Computed values

crystal  symmetry  functional  remark  E_form [eV atom⁻¹]  measured
tetragonal AlZr2Au3  P4/mmm  DFT (PBEsol)  -  -0.54  -
orthorhombic CdBe3Te4  Pmm2  DFT (PBEsol)  -  -0.32  -
hexagonal NiSnO2  P6_3/mmc  DFT-LDA  not the ground state; doubtful  -1.03  -
ZrTiSi  Ima2  DFT (r2SCAN)  -  -0.73  -
monoclinic Li2AcBSeS3  Cm  PBEsol+SOC  doubtful: it includes the strain energy of another functional's geometry  -1.31  -
D019 yttrium trialuminide  P6_3/mmc  PET-OMat-S (machine-learned potential)  -  -0.44  formation enthalpy -185.6 kJ/mol (Calvet calorimetry)
rhombohedral GeBiTe3  R-3  r2SCAN+D3(BJ)  -  -0.19  -
rhombohedral MoNi4  R-3m  DFT (r2SCAN)  -  0.16  -
tetragonal BeInAlS4  I-4  hybrid DFT (HSE06)  -  -1.00  -
ZrNi2Cu  I4/mmm  DFT (PBEsol)  -  -0.34  -
orthorhombic Cs2H2FI3  Fmm2  PET-MAD-S 1.6+D3(BJ) (machine-learned potential)  -  -1.42  -
orthorhombic La2ScSn2  Immm  r2SCAN+SOC  -  -0.80  -